Calculated properties

PET-OMat-S (machine-learned potential) gives Ni4Pd2PtFe (Pmm2) a volume of 12.8 Å³ per atom.

DFT-PBEsol predicts that Sn6C5Ge (Pmm2) has a volume of 17.5 Å³ per atom.

MACE-MPA-0 (machine-learned potential) predicts that Y2O2Te (I4/mmm) has an energy of formation of -3.05 eV per atom.

SevenNet-0 (machine-learned potential) predicts that Co6WTa (P4/mmm) has an elastic constant C44 of 98.93 GPa, a Poisson's ratio (Hill average) of 0.369, a longitudinal speed of sound in a polycrystal of 5.302 km/s, a transverse speed of sound in a polycrystal of 2.413 km/s and an elastic Debye temperature of 354.7 K.

PBE+U predicts that CrEu3B7 (Cmcm) has an energy of formation of -0.07 eV per atom.

DFT-r2SCAN predicts that CrLa2O6 (I-42m) (remark: doubtful: it includes the strain energy of another functional's geometry) has an energy of formation of -3.01 eV per atom.

DFT-PBE gives a two-dimensional crystal of TaTe2 a density of states within about 0.2 eV of the Fermi level of 0.974 states/eV per atom.

SCAN gives ZnSe (Fm-3m) a mean Fermi velocity of 4.534 10⁵ m/s.

DFT-PBEsol gives GeBiGaS4 (I-4m2) a volume of 21.4 Å³ per atom.

PET-MAD-S 1.6 (machine-learned potential) predicts that SnGeO4 (Cmmm) ([001] axis strained uniaxially by +3%) (remark: without LO-TO splitting) has a top optical phonon of 794 cm⁻¹.

BLYP gives MoCrN2 (P-3m1) a lowest optical phonon at the zone centre (negative if imaginary) of 150.9 cm⁻¹.

vdW-DF-cx+U predicts that ceria (CeO2) (Fm-3m) has a volume of 13.5 Å³ per atom. When CeO2 (Fm-3m) is measured, the volume is 13.19 Å³/atom (295 K, diffraction).

MACE-MPA-0 (machine-learned potential) gives zinc-blende AlP a volume of 20.7 Å³ per atom.

revTPSS gives VAs2 (P6222) a density of states within about 0.2 eV of the Fermi level of 0.714 states/eV per atom.

DFT-PBE gives Ti2WHf2C5 (R3m) ([1-100] axis strained uniaxially by +2.25%) a density of states within about 0.2 eV of the Fermi level of 0.241 states/eV per atom, an energy relative to the unstrained cell of 7.919 meV/atom and a uniaxial stress, positive in tension of 10.08 GPa.

DFT-r2SCAN predicts that AlIn2N3 (C2/m) has an energy of formation of -0.24 eV per atom.

GFN1-xTB (tight binding) predicts that normal spinel Ga2MgO4 (under biaxial strain of +4.5% in the (001) plane) has an energy relative to the unstrained cell of 9.879 meV/atom and a mean in-plane stress, positive in tension of 2.920 GPa.

DFT-PBEsol gives NiPtGeSi (Pmc21) (under biaxial strain of -0.5% in the (001) plane) a longest distance from Si to its first shell of neighbours of 2.475 Å and a strain normal to the (001) plane of 0.483 %.

DFT-PBE gives ZrHf (P-6m2) (under biaxial strain of +1% in the (0001) plane) a lowest optical phonon at the zone centre (negative if imaginary) of 80.42 cm⁻¹.

HSEsol gives HfMg4N4 (P-43m) a calculated band gap of 3.54 eV.

RPBE predicts that CdZn3SeTe3 (Pmm2) has a mean electron mass of 0.07 electron masses.

DFT-PBE gives BiAlO3 (R3m) a density of 8.151 g/cm³, a mean distance to the nearest neighbour of 1.956 Å, a lattice constant a of 5.424 Å, a lattice constant c of 6.811 Å and a mean distance from the Al site to its 6 nearest neighbours of 1.942 Å. Experimentally, BiAlO3 (perovskite, R3c) has a density of 8.201 g/cm³ (from unit-cell volume).

DFT-PBE gives a two-dimensional crystal of CdPbBr4 (in-plane strain: +1%, biaxial) a hole mass (harmonic mean over directions) of 1.167 m_e, an energy relative to the unstrained cell of 0.851 meV/atom and a mean in-plane stress, positive in tension of 0.252 N/m.

HSE06@PBE gives BeMgO2 (P3m1) ([1-100] axis strained uniaxially by +1%) a calculated smallest direct gap of 6.276 eV.

rVV10 gives AlBN2 (P-3m1) a volume of 11.2 Å³ per atom.

PBE+D3(BJ) gives ReWTa2S8 (Pmm2) a density of states within about 0.4 eV of the Fermi level of 0.218 states/eV per atom.

GFN1-xTB (tight binding) gives 2H-WSe2 (P63/mmc) (remark: without LO-TO splitting) a top optical phonon of 311 cm⁻¹. As measured, it has a highest zone-centre phonon of 310 cm⁻¹ (resonant Raman scattering).

DFT-PBE gives TiZrPb2O6 (P4/mmm) (at 1.5 gigapascals) (remark: doubtful) a mean electron mass of 0.75 electron masses.

DFT (LDA) gives GaInPt4 (P-6m2) an energy of formation of -0.40 eV per atom.

PBE+U predicts that AlCuEu (Amm2) has a net moment of 2.42 μB per atom.

PBE+D3(BJ) gives ZrCl3 (P63/mcm) ([1-100] axis strained uniaxially by +1.5%) a calculated band gap of 0.00 eV.

DFT-PBEsol predicts that Pd6GeSi2 (P-6) (under biaxial strain of +3% in the (0001) plane, other dimensions fixed) has a calculated band gap of 0.00 eV.